We ran r²SCAN on UB2 (space group P6/mmm) and found that its volume is 11.1 Å^3/atom. As measured, it has a volume of 11.28 Å³/atom (diffraction).
We ran r²SCAN on Zr6Pb3C4 (space group P-6m2, No. 187) and found that its volume is 17.9 Å^3/atom.
We ran r²SCAN on ZrTi3O8 (space group Pca21, No. 29) and found that its volume is 10.6 Å^3/atom.
When NdZnSbO (space group P4/nmm) is calculated with r²SCAN, the volume is 20.8 Å^3/atom.
We ran r2SCAN+U on W7O16 (space group Imm2, No. 44) and found that its volume is 12.0 Å^3/atom.
We ran r²SCAN on Li4TlBiO6 (space group C2, No. 5) and found that its volume is 10.7 Å^3/atom.
We ran r²SCAN on K15In7Ir8O30 (space group Cm) and found that its volume is 13.8 Å^3/atom.
When gallium orthotantalate (space group C2/m, No. 12) is calculated with r²SCAN, the volume is 12.4 Å^3/atom.
When Sr3SiO5 (space group I4/mcm) is calculated with r²SCAN, the volume is 14.2 Å^3/atom. Experiment gives Sr3SiO5 (P4/ncc) a volume of 14.44 Å³/atom (diffraction).
We ran r²SCAN on BaAl2C2 (space group P-3m1, No. 164) and found that its volume is 15.3 Å^3/atom.
When NaPd2PtSi2 (space group Imm2, No. 44) is calculated with r²SCAN, the volume is 16.3 Å^3/atom.
When MgHfN2 (space group I41/amd, No. 141) is calculated with r2SCANh, the volume is 11.1 Å^3/atom.
When Hf3N4 (space group Fd-3m) is calculated with r²SCAN, the volume is 13.2 Å^3/atom. In experiments on Hf3N4 (I-43d), the volume is 10.75 Å³/atom (diffraction).
We ran HSE06 on silver niobium oxide (space group R3c, No. 161) and found that its volume is 12.3 Å^3/atom. Experiment gives AgNbO3 (Pbcm) a volume of 12.15 Å³/atom (292 K, diffraction).
We ran r2SCAN+rVV10 on Bi2RuSbO6(SeO4)2 (space group P-31c, No. 163) and found that its volume is 14.1 Å^3/atom.
When Cu3O4 (space group P4/mnc, No. 128) is calculated with r2SCAN+U, the volume is 11.3 Å^3/atom.